At the revPBE level, LiScSe2 in R3m shows a mean atomic volume of 28.2 A^3/atom.
When Cu3VS4 (P-43m) is measured, the volume is 19.59 Å³/atom (diffraction). According to LDA, sulvanite Cu3VS4 has a mean atomic volume of 18.1 A^3/atom.
As measured, CdSe (P63mc) has a volume of 28.05 Å³/atom (diffraction). According to GGA-PBE, zinc-blende CdSe in F-43m has a mean atomic volume of 29.7 A^3/atom.
At the GGA-PBEsol level, CoNiB in Ima2 shows a mean atomic volume of 8.4 A^3/atom.
As measured, Mn2V2O7 (C2/m) has a volume of 12.85 Å³/atom (diffraction). According to PET-OMat-S (machine-learned potential), β-Mn2V2O7 in C2/m has a mean atomic volume of 13.3 A^3/atom.
At the GGA-PBE level, PbSi3C3Sn in Pm shows a mean atomic volume of 16.3 A^3/atom.
At the LDA level, zinc-blende Si0.5Ge0.5 in F-43m shows a mean atomic volume of 20.7 A^3/atom.
According to SevenNet-l3i5 (machine-learned potential), Ba2YTaO6 (barium yttrium tantalate) in Fm-3m has a mean atomic volume of 15.6 A^3/atom.
When MgO (Fm-3m) is measured, the volume is 9.28 Å³/atom (77 K, diffraction). According to GGA-PBE, MgO (magnesia) in Fm-3m has a mean atomic volume of 9.6 A^3/atom.
In experiments on LaOI (P4/nmm), the volume is 26.12 Å³/atom (diffraction). According to r²SCAN+D3(BJ), LaOI in P4/nmm has a mean atomic volume of 26.4 A^3/atom.
According to GGA-PBEsol, ilmenite-type MgSnO3 in R-3 has a mean atomic volume of 11.4 A^3/atom.
According to r²SCAN+rVV10, PbSnSSe in Cm has a mean atomic volume of 26.5 A^3/atom.